DFT results

Ba2CuNi3P8 [P-4m2], -3.6% uniaxial strain along [110], other dimensions held | PBEsol | calculated E_g: 0.00 eV
AuCaSb [P6_3mc], +1.6% biaxial strain in the (10-10) plane | r²SCAN-L | V/N: 25.7 Å³ per atom; vs measured: unstrained AuCaSb (P63/mmc): volume 23.85 Å³/atom (diffraction)
Ti2Fe7 [Fmmm] | v2-sregTM (remark: doubtful) | DOS within ~0.2 eV of E_F: 0.845 states/eV per atom | spin polarization near the Fermi level: -1.19 % | largest on-site spin moment: 2.120 Bohr magnetons
Ga3Ti5 [Cmmm] | PBEsol | DOS within ~0.2 eV of E_F: 0.869 states/eV per atom | Hill-averaged shear modulus G_H: 53.18 GPa | VRH Young's modulus: 140.2 GPa | ν_VRH: 0.318 | longitudinal acoustic velocity (polycrystalline average): 5.754 km/s | v_t (polycrystal): 2.974 km/s
AgAl4IrNiPt [Pmmm] | LDA | DOS within ~0.2 eV of E_F: 0.312 states/eV per atom
PbV [P2_13] | r2SCAN | mass per unit volume: 11.16 g/cm^3 | average distance from each atom to its closest neighbor: 2.720 Å | a: 5.356 Å | average distance from the Pb site to its 13 nearest neighbors: 3.076 Å
B2La2N2PdRh [P-4m2] | HSE06 | lowest q = 0 optical phonon frequency ν_opt (minus sign if imaginary): 112.5 cm^-1
CsRbPdH4 [I-4m2] | r2SCAN | V/N: 23.2 Å³ per atom
O2Si [P-3m1] | PET-OMat-S+D3(BJ) (machine-learned potential) | Hill-averaged shear modulus G_H: 64.87 GPa | VRH Young's modulus: 162.9 GPa | elastic constant C11: 517.4 GPa | elastic constant C12: 119.9 GPa | elastic constant C13: 2.79 GPa | elastic constant C33: 87.37 GPa; vs measured: O2Si (amorphous): Young's modulus 73 GPa (bulk); O2Si (amorphous, vitreous): shear modulus 31 GPa (298 K)
NbSn2Se3S3 [R3] | r²SCAN+D3(BJ) | E_f: -0.66 eV atom⁻¹
B3In4P6Sb [R3m] | r²SCAN+rVV10 | E_f: 0.06 eV atom⁻¹
Se [C222_1], -3% uniaxial strain along [010] | rev-vdW-DF2 | m_h* (harmonic average over directions): 0.752 m_0 | energy difference ΔE with respect to the unstrained lattice: 0.458 meV per atom | uniaxial stress σ (positive in tension): -0.162 GPa; vs measured: unstrained Se (trigonal, P3121): hole mass 1.4 m_e (density-of-states)